Simulation summary

| Crystal | Symmetry | System | Method | Average volume per atom [Å³ per atom] | expt. |
|---|---|---|---|---|---|
| Ca3ReH7 | P63/mmc | - | DFT (PBE) | 13 | - |
| CaMn₂O₆Y | No. 31 | - | PBE+U | 11 | - |
| double perovskite AgCs₂F₆In | - | - | DFT (r2SCAN) | 19 | - |
| Co₂Fe₃Ni | No. 123 | (100) biaxial strain, ε = -1% | MACE-MPA-0 (machine-learned potential) | 12 | - |
| Na8GaNbO8 | C2/m | - | SevenNet-l3i5 (machine-learned potential) | 16 | - |
| Mo₃Ni | No. 221 | - | EAM (force field) | 16 | - |
| Li₂PbSi | No. 194 | at 0.5 gigapascals | DFT (PBE) | 22 | - |
| Bi₄CdZn | No. 22 | - | vdW-DF-cx | 32 | - |
| Ge₃N₈Si₂Sn | No. 6 | (001) biaxial strain, ε = +3% | MACE-MPA-0 (machine-learned potential) | 13 | - |
| AlAuNi₂Sb₂ | No. 160 | (0001) biaxial strain, ε = -3.6% | MACE-MPA-0 (machine-learned potential) | 18 | - |
| Bi₄SSeTe₄ | No. 12 | - | DFT-LDA | 31 | - |
| C₈Hf₄W₃Zr | No. 8 | (001) biaxial strain, ε = -2.4% | DFT (PBEsol) | 11 | - |
| GaO₃Y | No. 148 | R-3 atomic arrangement with 43% mixed pairs | DFT (PBEsol) | 12 | - |
| hexagonal MoP | - | (0001) biaxial strain, ε = -1% | DFT (PBE) | 14 | unstrained MoP (P-6m2): volume 14.35 Å³/atom (diffraction) |
| TiNbO4 | R-3m | - | MACE-MPA-0 (machine-learned potential) | 10 | - |
| AgNaSe | No. 129 | (001) biaxial strain, ε = +1.5% | MACE-MPA-0 (machine-learned potential) | 23 | - |